Q: What does DFT (r2SCAN) give for Sr2HfSnO6 (space group Fm-3m) (at 2 GPa)?
A: The average volume per atom is 13.5 Å³ per atom.

Q: What does SevenNet-l3i5 (machine-learned potential) give for InN6Sc5 (space group C2/m) (+1% biaxial strain in the (001) plane)?
A: The average volume per atom is 11.9 Å³ per atom.

Task: estimate the DFT (PBE) result for GaK3Se3 (space group P21/c).
Answer: average volume per atom 32.7 Å³ per atom

Q: What does PET-OMat-S+D3(BJ) (machine-learned potential) give for alpha-BeCl2 (+3.6% biaxial strain in the (001) plane)?
A: The average volume per atom is 23.4 Å³ per atom.
In experiments on unstrained BeCl2 (Ibam), the volume is 22.58 Å³/atom (diffraction).

Q: What does rSCAN give for O3SrTi (space group P4/mbm)?
A: The average volume per atom is 12.0 Å³ per atom.
Measurements on O3SrTi (Pm-3m) find a volume of 11.91 Å³/atom (diffraction).

Task: estimate the DFT (PBE) result for CCa2O6Si (space group R32).
Answer: average volume per atom 13.6 Å³ per atom

Task: estimate the MACE-MPA-0 (machine-learned potential) result for CoPt (space group Imm2).
Answer: average volume per atom 13.6 Å³ per atom
Experiment gives CoPt (P4/mmm) a volume of 13.34 Å³/atom (diffraction).

Task: estimate the CHGNet 0.3.0 (machine-learned potential) result for Hf2InN5Sc2 (space group R-3m) (at 6 GPa).
Answer: average volume per atom 12.4 Å³ per atom

Task: estimate the PET-OMAD-S (machine-learned potential) result for InN3ScY (space group I4mm).
Answer: average volume per atom 12.7 Å³ per atom

Q: What does DFT (r2SCAN) give for AgInSb2 (space group P-6m2)?
A: The average volume per atom is 26.5 Å³ per atom.

Task: estimate the PET-MAD-S 1.6 (machine-learned potential) result for ordered Hf0.5Zr0.5O2 (space group P-4m2).
Answer: average volume per atom 11.2 Å³ per atom

Q: What does MACE-MPA-0+D3(BJ) (machine-learned potential) give for ZrSnSe4 (space group P-3m1) (+1.2% biaxial strain in the (0001) plane)?
A: The average volume per atom is 25.7 Å³ per atom.

Q: What does PET-OMat-S (machine-learned potential) give for HfN4TiZr2 (space group Pmm2) (+1% uniaxial strain along [100])?
A: The average volume per atom is 11.5 Å³ per atom.

Q: What does DFT (PBE) give for C14 HfAl2 (space group P63/mmc) (+0.8% biaxial strain in the (0001) plane)?
A: The average volume per atom is 17.6 Å³ per atom.

Task: estimate the PBE+D3(BJ) result for As3ScSeTe2 (space group R3m).
Answer: average volume per atom 23.6 Å³ per atom

Task: estimate the MACE-MPA-0 (machine-learned potential) result for HfTiSiGe (space group Pm).
Answer: average volume per atom 16.6 Å³ per atom

Task: estimate the DFT (PBEsol) result for F4LiMgRb (space group P4/mmm).
Answer: average volume per atom 14.9 Å³ per atom

Task: estimate the DFT (PBEsol) result for Br8Cs4FeLi (space group P4/mmm).
Answer: average volume per atom 42.6 Å³ per atom

Task: estimate the DFT (PBEsol) result for fcc In.
Answer: average volume per atom 25.6 Å³ per atom
As measured, In (I4/mmm) has a volume of 25.49 Å³/atom (diffraction).

Q: What does PBE+U give for Co2Cs3O5Rb (space group C2/c)?
A: The average volume per atom is 22.4 Å³ per atom.

Q: What does DFT (PBEsol) give for BiS2 (space group C2/m)?
A: The average volume per atom is 23.2 Å³ per atom.

Q: What does PET-OMat-S (machine-learned potential) give for GaAlNAs (space group Pm)?
A: The average volume per atom is 16.5 Å³ per atom.

Q: What does revTPSS give for HgPb (space group P-6m2)?
A: The average volume per atom is 26.7 Å³ per atom.

Q: What does DFT (PBE) give for cadmium thiogallate (CdGa2S4)?
A: The average volume per atom is 23.6 Å³ per atom.
Experiment gives CdGa2S4 (I-4) a volume of 22.37 Å³/atom (diffraction).

Q: What does PBE+D3 give for ordered Ge0.5Si0.5O2 (space group Cmmm) (+0.8% uniaxial strain along [100])?
A: The average volume per atom is 8.9 Å³ per atom.

Task: estimate the PET-MAD-S 1.6+D3(BJ) (machine-learned potential) result for Hf2S3Se3Ti (space group Cm).
Answer: average volume per atom 22.6 Å³ per atom

Task: estimate the DFT (PBE) result for MnS (space group R-3m) (+0.8% uniaxial strain along [0001]).
Answer: average volume per atom 16.9 Å³ per atom
When unstrained MnS (F-43m) is measured, the volume is 21.95 Å³/atom (diffraction).

Q: What does PET-OMat-S (machine-learned potential) give for HfSe4Sn (space group Cmmm)?
A: The average volume per atom is 27.5 Å³ per atom.

Q: What does PET-MAD-S 1.6 (machine-learned potential) give for CaF4Pb (space group R-3m) (+2% biaxial strain in the (0001) plane)?
A: The average volume per atom is 15.8 Å³ per atom.

Task: estimate the PET-OMAD-S (machine-learned potential) result for GeSb (space group Fm-3m) (+3% biaxial strain in the (001) plane).
Answer: average volume per atom 24.6 Å³ per atom

Task: estimate the PBE+U result for Na4Ni2O5Rb2 (space group P42/mnm).
Answer: average volume per atom 16.7 Å³ per atom

Q: What does DFT (PBE) give for Al3Co2CuW2 (space group Pmmm) (+0.75% biaxial strain in the (100) plane)?
A: The average volume per atom is 13.5 Å³ per atom.